Calculated properties

| compound | symmetry | theory | volume [Å³/atom] | lab value |
|---|---|---|---|---|
| Zr2TeSe3 | Cm | vdW-DF3-opt2 | 22.6 | - |
| Cu4ScLa | P6/mmm, hexagonal | GGA-PBEsol | 17.4 | - |
| AsSBr | P2_1/m, monoclinic | rVV10 | 25.9 | - |
| Sc4C2F3 | P-3m1, trigonal | r2SCAN+D3(BJ) | 12.9 | - |
| ZnCdO2 | Cmc2_1, orthorhombic | HSE | 13.0 | - |
| Ta2LaGe2C | P4/mmm, tetragonal | r²SCAN | 18.2 | - |
| Mg2SeS | Fmm2, orthorhombic | LAK | 30.5 | - |
| Cu3AsS4 | P-43m | optPBE-vdW | 19.2 | Cu3AsS4 (Pmn21): volume 18.27 Å³/atom (diffraction) |
| Ni2Co4Ru | I4mm, tetragonal | GGA-PBEsol | 10.8 | - |
| simple cubic polonium | - | PET-MAD-S 1.6 (machine-learned potential) | 36.8 | volume 37.43 Å³/atom (283 K, diffraction) |
| Sn2Au2CuAg | Cmme, orthorhombic | PET-OMAD-S (machine-learned potential) | 18.8 | - |
| In2CrSe4 | Imma, orthorhombic | GGA-PBEsol | 24.6 | - |